Simulation summary

Within r2SCAN+rVV10, AgBaC4 (P6/mmm) is found to have a total magnetic moment per atom of 0.00 μB/atom.

Within r²SCAN, the (112) surface of TiCoSi (Pnma) is found to have a work function φ of 4.38 eV.

Within r2SCANh, GdHf3Ti8O23F (P1) is found to have a calculated minimum direct band gap of 4.61 eV, a D_calc of 5.79 g/cm^3 and a formation energy with respect to competing phases of 36 meV per atom.

Within r2SCAN+rVV10, ordered Hg0.5Cd0.5Se0.4S0.6 (P2) is found to have a volume per atom of 26.6 Å3/atom.

Within the study of adsorption in the RPA (on RPBE's orbitals and structures), the (10-1) surface of Sc2ZrMoN4 (P-1) is found to have a RPA site-preference energy of CO (top minus best other site) of -0.65 eV.

LuO3Rh perovskite(010) was studied in r²SCAN (remark: may be polar), where its specific surface energy equals 2.14 J m-2.

GaH3Rb (P21/c) was studied in r²SCAN, where its volume per atom equals 18.7 Å3/atom.

As4S3 (P213) was studied in r2SCAN+rVV10, where its calculated minimum direct band gap equals 2.34 eV.

Within HSE06+D3, InSbSe3 (Pnma) is found to have a calculated minimum direct band gap of 1.69 eV, a calculated fundamental gap including spin–orbit effects of 1.42 eV, a D_calc of 6.16 g/cm^3 and a formation energy with respect to competing phases of -12 meV per atom. Measurements on it find a band gap of 0.92 eV (optical measurement). Measurements on InSbSe3 (α, orthorhombic) find a density of 6.07 g/cm³.

Within r²SCAN, CsMg4P3 (P4/mmm) is found to have a D_calc of 2.65 g/cm^3 and a formation energy with respect to competing phases of -4 meV per atom.

LiZn6Mo16TcO56 (P1) was studied in r²SCAN, where its D_calc equals 3.35 g/cm^3 and its formation energy with respect to competing phases equals 72 meV per atom.

LiNbSeS (R3m) was studied in r2SCAN+rVV10, where its D_calc equals 5.19 g/cm^3, its formation energy with respect to competing phases equals 19 meV per atom and its atomization energy per atom equals 4.91 eV per atom.

Within r²SCAN, Hf2Os3Ga2 (I4/mmm) is found to have a D_calc of 16.02 g/cm^3, a formation energy with respect to competing phases of -3 meV per atom, an atomization energy per atom of 6.67 eV per atom and a density of states at the Fermi energy of 0.01 per eV per atom.

Within r²SCAN, CeN8Ti7(100) (Fm-3m) is found to have a specific surface energy of 1.16 J m-2.

Within r²SCAN, GdAg9Au17 (Imm2) is found to have a bulk modulus B_0 of 127 GPa.

Within r2SCAN+rVV10, Cl8Na7Tl (P4/mmm) is found to have a D_calc of 2.85 g/cm^3, a formation energy with respect to competing phases of 49 meV per atom and an atomization energy per atom of 3.28 eV per atom.

FSbSrZn (P4/nmm) was studied in r2SCAN+rVV10, where its E_f equals -2.00 eV per atom.

As2Au2CsLa (P63/mmc) was studied in r²SCAN, where its E_f equals -0.92 eV per atom.

Ba2BiInSe5 (Cmc21) was studied in the study of doping limits (r2SCAN+rVV10, against HSE06's band edges), where its E_F − E_V at the p-type doping limit equals -0.21 eV and its n-type Fermi-level pinning position below the conduction band edge equals -0.10 eV.

CaCuN (P42/mmc) was studied in HSE, where its calculated minimum direct band gap equals 1.43 eV.

BaBi2O12Te2 (P-3) was studied in G0W0 from r2SCAN, where its calculated G0W0 band gap equals 3.40 eV.

Sr3Ru3O13 (P-1) was studied in r²SCAN, where its calculated bandgap energy equals 0.00 eV.

Within r²SCAN, O12Ru3Sr2 (C2/c) (remark: the magnetic order is undecided) is found to have a total magnetic moment per atom of 0.00 μB/atom.

Within r²SCAN, CaGe2Y (Cmcm) is found to have a bulk modulus B_0 of 50 GPa.